Computed values

KLiB2O4 (space group P21) by HSE06 hybrid DFT -> calculated minimum direct energy gap 5.61 eV, theoretical density 2.08 g/cc, decomposition energy ΔEd (compound minus competing phases) 91 meV atom⁻¹
cubic antiperovskite Ca3SiO by r2SCAN meta-GGA -> calculated minimum direct energy gap 0.18 eV [measured: Ca3SiO (Pnma): band gap 0.87 eV (powder, diffuse reflectance)]
orthorhombic PON (space group Ima2, no. 46) by HSE06 hybrid DFT -> calculated minimum direct energy gap 6.88 eV
Sr2IrH5 (space group I4mm) by DFT (PBE) -> calculated minimum direct energy gap 0.68 eV
triclinic HBr3 (space group P-1, no. 2) by HSE06 hybrid DFT -> calculated minimum direct energy gap 3.05 eV
NaPa(AsO4)2 (space group I-4) by r2SCAN meta-GGA -> calculated minimum direct energy gap 3.08 eV
cotunnite-type ZrO2 (space group Pnma) by HSE06 hybrid DFT -> calculated minimum direct energy gap 4.44 eV [measured: ZrO2 (monoclinic, P21/c): smallest direct gap 5.3 eV (electron energy loss spectroscopy)]
orthorhombic Tl3OI (space group Pnma, no. 62) by HSE06 hybrid DFT -> calculated minimum direct energy gap 1.05 eV
monoclinic FePdF5 (space group P2_1/c, no. 14) by HSE06 hybrid DFT -> calculated minimum direct energy gap 4.06 eV
cubic Na2PbF4 (space group Fd-3m, no. 227) by r2SCAN meta-GGA -> calculated minimum direct energy gap 4.63 eV
tetragonal Ca2NF (space group I4_1/amd, no. 141) by HSE06 hybrid DFT -> calculated minimum direct energy gap 3.19 eV
tetragonal Pd4Se3S (space group P4_2/nmc, no. 137) by HSE06 hybrid DFT -> calculated minimum direct energy gap 0.31 eV
cubic Sr2HfZrO6 (space group Fm-3m, no. 225) by r2SCANh -> calculated minimum direct energy gap 4.97 eV, theoretical density 6.40 g/cc, decomposition energy ΔEd (compound minus competing phases) 44 meV atom⁻¹
half-Heusler LiCaP (space group F-43m, no. 216) by HSE06 hybrid DFT -> calculated minimum direct energy gap 2.92 eV
monoclinic NbOBrF2 (space group Pc, no. 7) by HSE06 hybrid DFT -> calculated minimum direct energy gap 2.37 eV
CaBiO2Cl (space group I4mm) by HSE06 hybrid DFT -> calculated minimum direct energy gap 3.64 eV
monoclinic NaNiO2 (space group P2_1/c, no. 14) by r2SCAN+U -> calculated minimum direct energy gap 0.95 eV
orthorhombic FeOsCl8 (space group Immm, no. 71) by HSE06 hybrid DFT -> calculated minimum direct energy gap 1.58 eV, theoretical density 2.92 g/cc
trigonal Li3Sc3Pt2Sn3 (space group P3m1, no. 156) by r2SCAN meta-GGA -> calculated minimum direct energy gap 0.53 eV
CsKZrF6 (space group F-43m) by r2SCAN0 -> calculated minimum direct energy gap 10.64 eV, theoretical density 3.20 g/cc
Tl2O (space group R-3m) by r2SCAN meta-GGA -> calculated minimum direct energy gap 0.77 eV
KGaSi2O6 (space group C2) by r2SCAN meta-GGA -> calculated minimum direct energy gap 5.22 eV
hexagonal CdF2 (space group P-62m, no. 189) by HSE06 hybrid DFT -> calculated minimum direct energy gap 5.06 eV, theoretical density 6.92 g/cc, decomposition energy ΔEd (compound minus competing phases) 68 meV atom⁻¹ [measured: CdF2 (Fm-3m): smallest direct gap 8.7 eV, density 6.39 g/cm³]
tetragonal LiClO4 (space group I-4, no. 82) by HSE06 hybrid DFT -> calculated minimum direct energy gap 8.46 eV